Computed values

With LDA, we obtain for rocksalt zinc oxide a calculated direct gap Eg,dir of 2.662 eV. Measurements on ZnO (wurtzite, P63mc) find a band gap of 3.2 eV.
With HSEsol, we obtain for rhombohedral cadmium titanate a calculated direct gap Eg,dir of 4.710 eV. Experiment gives CdTiO3 (R-3) a band gap of 3.98 eV (film, 125.07 nm, UV-Vis transmission).
With GW (G0W0@PBE), we obtain for zincblende SiGe (space group F4̄3m) (-1.5% biaxial strain in the (001) plane) a calculated direct gap Eg,dir of 2.709 eV.
Calculations on AlBP2 (space group P-4m2) (at 15 GPa) with PBEsol (remark: doubtful: the gap is so narrow that the bands may be crossed or inverted) yield a calculated direct gap Eg,dir of 0.334 eV.
With GW (G0W0@PBE), we obtain for HAlO2 (space group Pmn21) (+3% biaxial strain in the (001) plane, other dimensions held) a calculated direct gap Eg,dir of 7.989 eV.
Calculations on lithium calcium germanate (space group I4̄2m) with PBE yield a calculated direct gap Eg,dir of 4.076 eV.
With HSE06@PBE, we obtain for silica (space group Cc) (at 9 GPa) a calculated direct gap Eg,dir of 8.079 eV. As measured, SiO2 (P42/mnm) at ambient pressure has an optical gap of 8.75 eV (single crystal, 290 K, optical absorption threshold).
With LDA, we obtain for rocksalt potassium iodide a calculated direct gap Eg,dir of 3.861 eV. Experimentally, it has a band gap of 6.3 eV (rocksalt, 80 K, direct, Γ15(3/2)-Γ1 interband threshold, optical absorption).
With PBEsol, we obtain for GaBAs₂ (space group P4̄m2) (+2.4% biaxial strain in the (001) plane, other dimensions held) a calculated direct gap Eg,dir of 0.572 eV.
With HSE06@PBE, we obtain for HfSiC₂ (space group P3m1) (+3% uniaxial strain along [1-100]) a calculated direct gap Eg,dir of 2.424 eV.
With PBE, we obtain for CaNiBN (space group P4/nmm) (on the lattice of LaNiBN) (remark: doubtful: the gap is so narrow that the bands may be crossed or inverted) a calculated direct gap Eg,dir of 0.400 eV.
With HSEsol, we obtain for vacancy-ordered double perovskite cesium tellurium iodide a calculated direct gap Eg,dir of 2.263 eV.
With LDA, we obtain for Sr₂PdO₃ (space group Immm) a calculated direct gap Eg,dir of 0.546 eV.
Calculations on In₂GaN₃ (space group P3̄m1) with HSE06 yield a calculated direct gap Eg,dir of 1.732 eV.
Calculations on orthorhombic iron diselenide (+1.2% biaxial strain in the (100) plane) with LDA yield a calculated direct gap Eg,dir of 0.854 eV.
Calculations on wurtzite GaN (space group P63mc) (-3% uniaxial strain along [0001], other dimensions held) with PBEsol yield a calculated direct gap Eg,dir of 2.059 eV. In the lab, unstrained GaN (wurtzite, P63mc) shows a band gap of 3.39 eV (298 K).
With PBEsol+D3(BJ), we obtain for calcite calcium carbonate (+1.6% biaxial strain in the (0001) plane) a calculated direct gap Eg,dir of 5.145 eV.
Calculations on 2H-silicon carbide (space group P6₃mc) with GW (G0W0@PBEsol) yield a calculated direct gap Eg,dir of 4.978 eV. Experimentally, SiC (3C, F-43m) has a smallest direct gap of 6.0 eV (298 K).
Calculations on cristobalite-type boron phosphate (at 1.5 GPa) with PBE+D3(BJ) yield a calculated direct gap Eg,dir of 7.976 eV.
With LDA, we obtain for YScGaN₃ (space group P3m1) (-0.75% biaxial strain in the (0001) plane) a calculated direct gap Eg,dir of 1.650 eV.
With PBEsol, we obtain for CaGaSiH (space group P3m1) (-1.5% biaxial strain in the (0001) plane) (remark: doubtful: the gap is so narrow that the bands may be crossed or inverted) a calculated direct gap Eg,dir of 1.315 eV.
With PBEsol0, we obtain for indium antimonide (at 4 GPa) a calculated direct gap Eg,dir of 1.272 eV. Experiment gives InSb (sphalerite, F-43m) at ambient pressure a band gap of 0.17 eV (300 K, direct).
With HSE06, we obtain for TiSi₂C₃ (space group I4̄m2) (-0.5% biaxial strain in the (001) plane) a calculated direct gap Eg,dir of 1.696 eV.
With HSE06@PBE, we obtain for GaBNP (space group P3m1) (-3% biaxial strain in the (0001) plane) a calculated direct gap Eg,dir of 1.387 eV.